| formula | space group | case | observed | theory | volume [Å³/atom] |
|---|---|---|---|---|---|
| Na2Li2TeSe3 | P3m1 | - | - | PBE+D3(BJ) | 23 |
| GaB$_3$As$_2$Sb$_2$ | P3m1 | 12 GPa | - | DFT (PBEsol) | 16 |
| SnO$_2$ | P3$_2$21 | - | SnO2 (P42/mnm): volume = 11.92 Å³/atom (diffraction) | SevenNet-0+D3(BJ) (machine-learned potential) | 16 |
| cubic PbTiO3 | Pm-3m | - | PbTiO3 (P4mm): volume = 12.63 Å³/atom (diffraction) | PET-OMat-S (machine-learned potential) | 13 |